r2SCAN run on C3Si5 (R3m), (11-20) surface, 6.4 Å film finished: work function = 4.86 eV
PBEsol run on (110) Nowotny–Juza lithium zinc nitride surface, d_slab = 6.9 Å finished: calculated smallest direct gap = 0.527 eV; vs experimental value: bulk LiZnN (F-43m): band gap 1.91 eV (at an unstated temperature)
PBE run on (11-20) ZrMoN2 surface (#187), d_slab = 8.8 Å finished: work function = 3.81 eV
PBE run on Mo2SiGe (#4) finished: density of states within about 0.2 eV of the Fermi level = 0.700 states/eV per atom
HSE06@PBE run on tungsten disulfide (#194), free-standing 2D crystal, 4L finished: ionization energy = 5.27 eV; vs experimental value: WS2 (R3m): ionisation energy 5.74 eV (film, 1 layer)
r2SCAN+rVV10 run on PbSnS2 (#38) finished: lattice constant a = 4.146 Å, lattice constant b = 4.101 Å, lattice constant c = 11.64 Å, density = 6.544 g/cm³, mean distance to the nearest neighbour = 2.636 Å, mean spacing of the layers = 5.821 Å; vs experimental value: PbSnS2 (teallite, Pnma): density 6.48 g/cm³ (from X-ray cell)
PBEsol run on (001) ScInN2 surface (#141), d_slab = 6.8 Å (remark: doubtful: the gap is so narrow that the bands may be crossed or inverted) finished: calculated band gap = 0.13 eV
LDA run on Cd2SeS (#115) finished: calculated band gap = 0.51 eV